r2SCAN+rVV10 run on tetragonal ScIn₃ [No. 139] finished: volume = 22.6 Å^3/atom; vs experiment: ScIn3 (Pm-3m): volume 22.18 Å³/atom (diffraction)
r2SCAN+rVV10 run on (211)-oriented cubic ZrAu₂Zn surface [No. 225] finished: work function = 4.24 eV
r2SCAN+rVV10 run on (101̄0)-oriented hexagonal Os₂B₃ surface [No. 194] finished: surface formation energy = 3.06 J m⁻²
r2SCAN+rVV10 run on (110)-oriented antiperovskite La₃InO surface finished: work function = 2.80 eV